Simulation summary

Compound	Symmetry	System	expt.	Theory	Atomic volume [Å3/atom]
chalcopyrite CuInTe2	-	-	volume 29.33 Å³/atom (diffraction)	HSEsol	29
InGa3(BO3)4	C2/c	-	-	r2SCAN+rVV10	9
Cu4Al4Si7Se10S8	P1, no. 1	-	-	r²SCAN	23
Ba2La2Zn13	R-3m, no. 166	-	-	r2SCAN+rVV10	21
SrTi3O7	I-4m2	-	-	r²SCAN	11
Al24SnGe4TcO48	P2, no. 3	-	-	r²SCAN	10
PdPbGe	P213	-	-	r²SCAN	22
Ta2NbC2Sb	P63/mmc, no. 194	-	-	r²SCAN	14
Zn2Fe3RhO8	Cm, no. 8	-	-	r2SCAN+U	11
TiRe3N2	P63/mmc, no. 194	-	-	r²SCAN	11
ZnReO3F3	Pmn21, no. 31	-	-	r2SCAN+rVV10	14
K3Rh9In3Sn8	P-6m2, no. 187	-	-	r2SCAN+rVV10	24
Ba23Pb(BO3)8P8	P3m1, no. 156	-	-	r²SCAN	22
BeSnAsP	Cc, no. 9	-	-	HSE	21
SnSi7	P-43m	-	-	r²SCAN	22
YHfOs4	P63mc	no spin	-	r²SCAN	17
GeW18S35	P3m1, no. 156	-	-	vdW-DF3-opt2	18
Mn3FeCo4Sb2	I4/mmm, no. 139	-	-	r²SCAN	15
RbAlGeO4	P31c, no. 159	-	-	r²SCAN	16
Ti2IrO6	P42/mnm	-	-	r²SCAN	11
Cs18Br19	P-1, no. 2	-	-	r2SCAN+rVV10	39
Mg13Cd7Zn14SnSe35	P1, no. 1	-	-	HSEsol	25
CsCdAlTe3	C2221, no. 20	-	-	r2SCAN+rVV10	38
Cu3Nb2O8	P-1, no. 2	-	-	r²SCAN	12